First-principles data

optPBE-vdW gives the (1 1 0) face of Ag3Cu2 (I4/mmm, no. 139) (slab thickness = 7.9 Å) a calculated VBM–CBM gap of 0.0 eV.

BEEF-vdW predicts that Ti2FePt2CuAl2 (P-4m2, no. 115) has a DOS within ~0.4 eV of E_F of 0.529 states/eV per atom, a degree of spin polarisation around E_F of 18.86 % and a largest local magnetic moment (spin contribution) of 1.631 μ_B.

r²SCAN+D3(BJ) gives Nb5Ru (P4/mmm, no. 123) an enthalpy of formation of -0.2 eV atom⁻¹.

HSE12s gives B_N in Sc4NS (C2/m, no. 12) (1 out of 6) a DOS within ~0.4 eV of E_F of 0.491 states/eV per atom.

BEEF-vdW gives BaNiGe (P4/nmm, no. 129) (remark: doubtful: it includes the strain energy of another functional's geometry) an enthalpy of formation of -0.4 eV atom⁻¹.

DFT-PBEsol gives a neutral Pd-on-Ge antisite (next to 6 Nb and 3 Pd) in NbPdGe (P-62m) (27-atom cell, from the pure elements) a formation energy E_f of 1.4 eV.

r²SCAN+rVV10 predicts that A-site-ordered perovskite CaCu3Mn4O12 has a largest local magnetic moment (spin contribution) of 2.690 μ_B.

Measurements on bulk ZnMoO4 (P2/c) find a band gap of 3.17 eV (powder, diffuse reflectance). vdW-DF2 gives a sheet of zinc molybdate (ZnMoO4) (C2/c, no. 15) (thickness of 2 layers) a calculated VBM–CBM gap of 2.8 eV.

r²SCAN+SOC predicts that the (0 1 0) face of Ti2Mo3Si4 (P21/c, no. 14) (slab thickness = 13.2 Å) (remark: doubtful: it includes the strain energy of another functional's geometry) has a surface energy σ of 2.2 J/m2.

PBEsol+SOC gives Ir_Mo in D019 MoCo3 (1 out of 6) a DOS within ~0.4 eV of E_F of 1.111 states/eV per atom, a total magnetic moment per cell of 8.167 μ_B, a largest local magnetic moment (spin contribution) of 0.559 μ_B and a maximum magnitude of the site-projected orbital moment of 0.035 μ_B.

HISS gives the (1 0 0) face of Ta6Nb5 (C2/m, no. 12) (slab thickness = 11.7 Å) (remark: doubtful: it includes the strain energy of another functional's geometry) a surface energy σ of 2.8 J/m2.

rSCAN predicts that Sc_Pb in rutile lead dioxide (1 out of 8) (remark: doubtful: it includes the strain energy of another functional's geometry) has a substitutional energy of -5.0 eV.